crystal & symmetry & method & formation energy from the elements [eV atom⁻¹] & measured \\
\hline
Ta2AlC MAX phase & P63/mmc & HSE06 & -0.65 & - \\
Nd2Zr2O7 & Fd-3m & revPBE+D3 & -3.40 & formation enthalpy -967.24 kcal/mol (298 K) \\
NaCl-type gadolinium mononitride & - & PBE0 & -1.61 & formation enthalpy -331 kJ/mol, or -1.72 eV/atom (rock salt) \\
X2 phase YSO & - & HSEsol & -3.61 & formation enthalpy -2868 kJ/mol (high-temperature drop solution calorimetry) \\
tetragonal Pb2 Pd1 & I4/mcm, #140 & OFR2 & -0.21 & - \\
HfAu2 & I4/mmm & PBEsol & -0.61 & - \\
hafnium tin carbide MAX phase & P6_3/mmc, #194 & BLYP & -0.62 & - \\
C15 HfV2 & Fd-3m, #227 & rev-vdW-DF2 & 0.03 & - \\